formula	symmetry	system	lab value	theory	remark	result
1T-palladium diselenide	-	-1% axial strain in the [0001] direction	-	WC	-	density of states within about 0.2 eV of the Fermi level 0.418 states/eV per atom; mean Fermi velocity 5.188 10⁵ m/s
HfZr2	P-6m2	-	-	DFT-r2SCAN	-	resistivity at 300 K 47.1 μΩ cm
LiYS2	R-3m	-	-	DFT-r2SCAN	-	energy of formation -2.15 eV per atom
HfGe5N8	I-4	-	-	DFT-r2SCAN	-	highest zone-centre vibration of the computed cell 876.9 cm⁻¹
Cu3VSe3Te	R3m	-	-	optB88-vdW	-	hole mass (harmonic mean over directions) 0.516 m_e
Y3AgAl3Ge2	P-62m	-	-	PET-MAD-S 1.6 (machine-learned potential)	-	bulk modulus 78 GPa
clausthalite (lead selenide)	-	-	smallest direct gap = 0.29 eV (rocksalt, 300 K, direct)	DFT (LDA)	-	calculated smallest direct gap 0.261 eV
Y2SnSe4	C2/m	-	-	DFT-PBEsol	-	energy of formation -1.43 eV per atom
NaCaBi	F-43m	-	-	DFT-PBEsol	doubtful	static permittivity 11.5
InGaB2N4	Amm2	-	-	vdW-DF-C09	-	hole mass (harmonic mean over directions) 0.521 m_e
LiAg2NbSe2S2	P2	-	-	DFT (LDA)	doubtful	hole mass (harmonic mean over directions) 0.741 m_e
V6Mn4CoPd	I4/mmm	-	-	DFT-r2SCAN	doubtful	lattice constant a 4.222 Å; lattice constant c 18.21 Å; density 7.068 g/cm³; mean distance to the nearest neighbour 2.591 Å
Sr2AuSb	P4/mmm	-	-	vdW-DF3-opt2	-	density of states within about 0.2 eV of the Fermi level 0.306 states/eV per atom; mean Fermi velocity 6.297 10⁵ m/s; shear modulus (Hill average) 22.77 GPa; Young's modulus (Hill average) 57.80 GPa; energy relative to the Fm-3m structure 79.21 meV/atom; Poisson's ratio (Hill average) 0.269
Li2RhGa	F-43m	-	-	HISS	-	calculated band gap 0.00 eV
Na2ZnGeSe4	Pc	-	-	DFT-r2SCAN	-	energy of formation -0.86 eV per atom
molybdenum phosphide	Fm-3m	-	-	PET-OMAD-S (machine-learned potential)	-	energy relative to the WC type structure 707.3 meV/atom
BaSiSe3	C2/m	-	-	DFT-PBEsol	-	elastic Debye temperature 168.1 K
Hf3Ti2SSe9	P3m1	-	-	r2SCAN+rVV10	-	lowest optical phonon at the zone centre (negative if imaginary) 13.28 cm⁻¹
gallium niobate	C2/m	-	GaNbO4 (C2): volume = 12.59 Å³/atom (diffraction)	PET-OMAD-S (machine-learned potential)	-	volume 12.5 Å³ per atom
La2Fe2Al2C	C2/m	+0.8% equibiaxial strain in (001)	-	DFT (LDA)	-	volume 17.9 Å³ per atom
WNi3MgZn	I4/mmm	-	-	DFT-r2SCAN	-	density of states within about 0.4 eV of the Fermi level 0.519 states/eV per atom; highest zone-centre vibration of the computed cell 339.3 cm⁻¹; energy of mixing from WNi3Zn2 and WNi3Mg2 in the P4/mmm structure -14.25 meV/atom
TaNb2Mo5	I4/mmm	constrained to the TaW2Mo5 lattice	-	DFT-PBEsol	-	density of states within about 0.2 eV of the Fermi level 0.502 states/eV per atom
L12 CrNi3	Pm-3m	-1% axial strain in the [001] direction	-	DFT-PBEsol	-	density of states within about 0.2 eV of the Fermi level 1.106 states/eV per atom; mean Fermi velocity 2.099 10⁵ m/s; spin polarisation near the Fermi level 79.64 %; largest spin moment on one atom 2.007 μB; energy relative to the unstrained cell 0.687 meV/atom; uniaxial stress, positive in tension -2.056 GPa
HfSe	P-6m2	-	-	DFT-PBEsol	-	bulk modulus 142 GPa